formula  space group  measured  theory  volume [Å³/atom]
ordered CdSe₀.₅Te₀.₅  P3m1, no. 156  -  Stillinger-Weber (force field)  30.7
MgZn₃S₂Se₂  P3m1, no. 156  -  MACE-MPA-0 (machine-learned potential)  22.8
MgSnGe4O6  Pmm2  -  rVV10  16.1
Y₃Sc₃FeSbP  Pm, no. 6  -  r2SCAN  22.8
CoPd₂Ni₃  Amm2, no. 38  -  PBE  12.5
In₂CTe  R3m, no. 160  -  PET-MAD-S 1.6 (machine-learned potential)  24.8
hexagonal YPdAl  P-62m  -  r²SCAN+rVV10  19.7
SnGeSi₄O₁₂  C2, no. 5  -  PBE  14.2
ordered Mg₀.₅Zn₀.₅Cl₂  P2/m, no. 10  -  PET-OMAD-S+D3(BJ) (machine-learned potential)  20.4
ordered Cd₀.₄Zn₀.₆O  Cm, no. 8  -  PBE+D3(BJ)  13.8
tetragonal SiS2  I-42d  volume 21.34 Å³/atom (diffraction)  PBE  23.1
CeHfN₂  P4/mmm, no. 123  -  PBEsol  13.4
β-Mn2V2O7  C2/m  volume 12.85 Å³/atom (diffraction)  MACE-MPA-0 (machine-learned potential)  13.5
Hf₂CoNiPt₂Si₄  Cm, no. 8  -  PBEsol  14.4
HfW₂ZrSi₄  Pm, no. 6  -  r2SCAN  15.7
K₅Sr₂P₃  I4/mmm, no. 139  -  PBEsol  32.8
K₃AuO  Pm3̄m, no. 221  volume 28.78 Å³/atom (diffraction)  PBEsol  28.2
SrPtSb  P6̄m2, no. 187  -  PBEsol  26.1
ZrSi₂  Cmcm, no. 63  volume 16.79 Å³/atom (diffraction)  PBEsol  16.3
Sr₃P₄  Fdd2, no. 43  volume 25.90 Å³/atom (diffraction)  PBEsol  25.2
HfZrBr₄Cl₄  P2, no. 3  -  PBE+D3(BJ)  30.0
Ga₆P₅N  P31m, no. 157  -  PBEsol  18.3
B2 RuAl  Pm-3m  volume 13.39 Å³/atom (diffraction)  PBEsol  13.2
ZrTiSi4  P2/c  -  PET-MAD-S 1.6 (machine-learned potential)  15.3